Calculated properties

Tl2Sr4N (I41/amd) was studied in DFT (r2SCAN), where its calculated band gap equals 0.00 eV. Within hybrid DFT (HSE06), BeDyCsTe3 (Cmcm) (remark: 4f levels left out) is found to have a calculated band gap of 1.96 eV. chalcopyrite silver aluminum selenide (I-42d) was studied in an optimally tuned hybrid with spin-orbit coupling, where its calculated band gap equals 2.91 eV. When it is measured, the band gap is 2.7 eV (powder, diffuse reflectance). Within G0W0 with spin-orbit coupling, SrGe2O5 (C2/c) is found to have a calculated band gap of 5.99 eV. As3Se2S (P-3m1) was studied in vdW-DF-cx, where its calculated band gap equals 0.00 eV. Within DFT (r2SCAN), GaIn2Au3 (Cmcm) is found to have a calculated band gap of 0.00 eV. Within hybrid DFT (HSE06), CdLi2GeTe4 (I-42m) is found to have a calculated band gap of 1.55 eV. Ga2Se5 (C2/m) was studied in G0W0 with spin-orbit coupling, where its calculated band gap equals 1.97 eV.